Computed values

C3CaK3N6Na [#166], temperature: 300
functional: HSE
κph at room temperature along the most thermally conductive direction, from the BTE at the HSE06 level: 1.40 W/(m·K)
Tr(κL)/3 of the isotope-pure crystal at room temperature from the phonon Boltzmann equation with HSE06: 1.36 W/(m·K)
relative contribution of four-phonon processes to the scattering of heat-carrying modes at room temperature, from the Boltzmann transport equation with HSE06: 23.2 %
mean free path above which phonons carry half of the heat at room temperature (Boltzmann transport, HSE06): 5.4 nm
a-axis lattice thermal conductivity at room temperature (BTE, HSE06): 1.40 W/(m·K)
lattice contribution to the thermal conductivity along b at room temperature (Boltzmann transport, HSE06 hybrid functional): 1.40 W/(m·K)

Mn3O10Sr4 [#64], temperature: 300
functional: HSE
remark: without scattering by spins
κph at room temperature along the most thermally conductive direction, from the BTE at the HSE06 level: 2.32 W/(m·K)
Tr(κL)/3 of the isotope-pure crystal at room temperature from the phonon Boltzmann equation with HSE06: 1.82 W/(m·K)
a-axis lattice thermal conductivity at room temperature (BTE, HSE06): 2.32 W/(m·K)
lattice contribution to the thermal conductivity along b at room temperature (Boltzmann transport, HSE06 hybrid functional): 1.18 W/(m·K)
lattice thermal conductivity along the c axis at room temperature (BTE, HSE06): 1.96 W/(m·K)

CuO4Pd3 [#53], temperature: 300
functional: HSE
remark: without scattering by spins
κph at room temperature along the most thermally conductive direction, from the BTE at the HSE06 level: 77.87 W/(m·K)
Tr(κL)/3 of the isotope-pure crystal at room temperature from the phonon Boltzmann equation with HSE06: 81.06 W/(m·K)
a-axis lattice thermal conductivity at room temperature (BTE, HSE06): 76.99 W/(m·K)
lattice contribution to the thermal conductivity along b at room temperature (Boltzmann transport, HSE06 hybrid functional): 67.04 W/(m·K)
lattice thermal conductivity along the c axis at room temperature (BTE, HSE06): 77.87 W/(m·K)

Mg4O34Zr15 [#2], temperature: 300
functional: HSE
κph at room temperature along the most thermally conductive direction, from the BTE at the HSE06 level: 2.07 W/(m·K)
Tr(κL)/3 of the isotope-pure crystal at room temperature from the phonon Boltzmann equation with HSE06: 1.93 W/(m·K)
relative contribution of four-phonon processes to the scattering of heat-carrying modes at room temperature, from the Boltzmann transport equation with HSE06: 13.1 %
mean free path above which phonons carry half of the heat at room temperature (Boltzmann transport, HSE06): 13.7 nm
a-axis lattice thermal conductivity at room temperature (BTE, HSE06): 1.76 W/(m·K)
lattice contribution to the thermal conductivity along b at room temperature (Boltzmann transport, HSE06 hybrid functional): 2.02 W/(m·K)

La2O9Se3 [#9]
functional: HSE
κph at room temperature along the most thermally conductive direction, from the BTE at the HSE06 level: 1.26 W/(m·K)

luzonite-type Ga3InN4, temperature: 300
functional: HSE
κph at room temperature along the most thermally conductive direction, from the BTE at the HSE06 level: 96.05 W/(m·K)
Tr(κL)/3 of the isotope-pure crystal at room temperature from the phonon Boltzmann equation with HSE06: 108.75 W/(m·K)
relative contribution of four-phonon processes to the scattering of heat-carrying modes at room temperature, from the Boltzmann transport equation with HSE06: 4.0 %
mean free path above which phonons carry half of the heat at room temperature (Boltzmann transport, HSE06): 251.9 nm
a-axis lattice thermal conductivity at room temperature (BTE, HSE06): 96.05 W/(m·K)
lattice contribution to the thermal conductivity along b at room temperature (Boltzmann transport, HSE06 hybrid functional): 96.05 W/(m·K)
observed: In0.25Ga0.75N (alloy, P63mc): thermal conductivity 2.8 W/(m K) (film, 608 nm, 295 K, time-domain thermoreflectance)

cubic O3Sc2 [#206], temperature: 300
functional: HSE
κph at room temperature along the most thermally conductive direction, from the BTE at the HSE06 level: 14.22 W/(m·K)
Tr(κL)/3 of the isotope-pure crystal at room temperature from the phonon Boltzmann equation with HSE06: 14.25 W/(m·K)
relative contribution of four-phonon processes to the scattering of heat-carrying modes at room temperature, from the Boltzmann transport equation with HSE06: 2.2 %
mean free path above which phonons carry half of the heat at room temperature (Boltzmann transport, HSE06): 71.3 nm
a-axis lattice thermal conductivity at room temperature (BTE, HSE06): 14.22 W/(m·K)
lattice contribution to the thermal conductivity along b at room temperature (Boltzmann transport, HSE06 hybrid functional): 14.22 W/(m·K)
observed: thermal conductivity 16.5 W/(m K) (bixbyite, 303 K, undoped)

Al3Ge2Sb3 [R3m], temperature: 300
functional: HSE
κph at room temperature along the most thermally conductive direction, from the BTE at the HSE06 level: 32.26 W/(m·K)
Tr(κL)/3 of the isotope-pure crystal at room temperature from the phonon Boltzmann equation with HSE06: 31.39 W/(m·K)
HSE06 four-phonon scattering fraction for heat-carrying modes at room temperature: 13 %
mean free path above which phonons carry half of the heat at room temperature (Boltzmann transport, HSE06): 239.9 nm
a-axis lattice thermal conductivity at room temperature (BTE, HSE06): 32.26 W/(m·K)
lattice contribution to the thermal conductivity along b at room temperature (Boltzmann transport, HSE06 hybrid functional): 32.26 W/(m·K)